PET-MAD-S 1.6 (machine-learned potential) run on YTlOSe (Pmm2, #25), -0.8% equibiaxial strain in (010) (remark: doubtful: it relaxed to a cell whose proportions differ from the given one's by over 8%) finished: atomic volume = 28.4 Å³ per atom
AM05 run on WC-type MoN (P-6m2) finished: DOS within ~0.2 eV of E_F = 0.524 states/eV per atom, average v_F = 6.479 10⁵ m/s
PBEsol run on In₂GaSb₃ (Imm2, #44) finished: lowest zone-centre optic mode frequency (negative when imaginary) = 39.03 cm^-1
PBEsol run on LiAuCl₂ (P3m1, #156) finished: calculated E_g^dir = 1.169 eV
PBEsol run on tetragonal tungsten disilicide (I4/mmm, #139), under uniaxial strain of +2.4% in the [110] direction, other dimensions fixed finished: avg. NN distance r_NN = 2.593 angstrom, shortest Si–neighbor distance in the first coordination shell = 2.585 angstrom, longest Si–X distance (X = first-shell neighbor) = 2.672 angstrom
AM05 run on RbO₄I (F4̄3m, #216) finished: enthalpy of formation = -0.40 eV per atom
PBE run on Mn₆InGaC₂ (P4/mmm, #123), +1.5% equibiaxial strain in (001) finished: atomic volume = 11.9 Å³ per atom
PET-OMat-S (machine-learned potential) run on BiMn2SbO6 (R3), +2.25% biaxial strain in the (0001) plane finished: atomic volume = 13.5 Å³ per atom
PBEsol run on Pb₂ZrSnO₆ (P4/mmm, #123) finished: atomic volume = 13.9 Å³ per atom
LDA run on MgCd₂SSe₂ (Imm2, #44) finished: atomic volume = 25.8 Å³ per atom
GFN1-xTB (tight binding) run on ordered Sn₀.₂Si₀.₈C (I4̄m2, #119), +3% equibiaxial strain in (100) finished: electron effective mass = 0.46 m0
PBEsol run on ordered HgTe₀.₅S₀.₅ (R3̄m, #166) finished: enthalpy of formation = -0.03 eV per atom
PET-MAD-S 1.6 (machine-learned potential) run on Zr₃Si₃N₈ (Imm2, #44) finished: enthalpy of formation = -1.20 eV per atom
PBE run on TiWO5 (Amm2), -4.5% biaxial strain in the (100) plane finished: atomic volume = 12.2 Å³ per atom
PBEsol run on Si8CGe7 (Amm2), +1% uniaxial strain along [100] finished: DOS within ~0.4 eV of E_F = 0.084 states/eV per atom, E_strain = 0.755 meV/atom, uniaxial tensile stress (negative in compression) = 1.288 GPa
PET-OMAD-S+D3(BJ) (machine-learned potential) run on ordered W₀.₅Mo₀.₅Se₂ (P6̄m2, #187), +1.5% equibiaxial strain in (0001) finished: lowest zone-centre optic mode frequency (negative when imaginary) = 31.52 cm^-1
Tersoff (force field) run on 6H-silicon carbide (P6₃mc, #186), input structure: variant 2 in space group P63mc finished: atomic volume = 9.8 Å³ per atom [experiment: volume 10.36 Å³/atom (6-layer polytype, diffraction)]
PET-OMAD-S+D3(BJ) (machine-learned potential) run on ordered GaTe₀.₂₅Se₀.₇₅ (P3̄m1, #164), P3̄m1 site ordering, fraction of unlike pairs = 0% finished: atomic volume = 24.2 Å³ per atom
r²SCAN run on Ba3ZrHf2O9 (P-3m1) finished: atomic volume = 14.7 Å³ per atom
PBE run on hafnium carbide (HfC) (P6₃/mmc, #194) finished: DOS within ~0.2 eV of E_F = 0.090 states/eV per atom
PBEsol run on ordered Cd₀.₅Hg₀.₅S (Cm, #8), ε_[100] = -0.5%, uniaxial finished: atomic volume = 25.1 Å³ per atom
PBEsol run on Pb2PTaO6 (Amm2) (remark: doubtful) finished: hole conductivity effective mass (directional harmonic mean) = 0.751 m0
PBEsol run on Na₂AuClBr₂ (P3m1, #156) finished: electron effective mass = 0.32 m0
LDA run on ZrSi4C3Ge2 (R3m), at 8 GPa finished: lattice parameter along the a axis = 3.220 angstrom, lattice constant c = 46.10 angstrom, ρ_calc = 4.632 g cm⁻³, avg. NN distance r_NN = 2.003 angstrom, mean Zr-site bond distance (CN = 3) = 2.095 angstrom
PBE+U run on La₂RuVO₆ (P4/mmm, #123) finished: DOS within ~0.2 eV of E_F = 0.381 states/eV per atom, spin polarisation in the vicinity of the Fermi level = 68.15 %, maximum local spin moment = 1.537 μB
GFN1-xTB (tight binding) run on simple cubic tin, relaxed from Pm-3m finished: atomic volume = 24.4 Å³ per atom [experiment: Sn (I41/amd): volume 27.05 Å³/atom (diffraction)]
PBEsol run on normal spinel manganese gallate, ε_[110] = +3%, uniaxial finished: electron effective mass = 0.26 m0
HSE06@PBE run on ordered Cd₀.₅Zn₀.₅Te (R3m, #160), +1% equibiaxial strain in (0001) finished: calculated E_g^dir = 1.317 eV
PBEsol run on In2Ga3AlP6 (P3m1) finished: elastic tensor component C13 = 38.39 GPa, elastic tensor component C33 = 168.7 GPa, elastic tensor component C44 = 33.70 GPa, ν_H = 0.271, H_V (empirical estimate) = 6.309 GPa, longitudinal wave speed c_L in a polycrystal = 5.678 km/s
PBEsol run on IrPt7 (Cmmm), -0.5% biaxial strain in the (001) plane finished: longest Pt–X distance (X = first-shell neighbor) = 2.785 angstrom, strain perpendicular to the (001) plane = 0.643 %
PBEsol run on VSn₃O₈ (P2, #3) finished: magnetization M = 0.08 Bohr magnetons per atom
PET-OMat-S (machine-learned potential) run on CoAu4 (P-1) finished: incompressibility = 136 GPa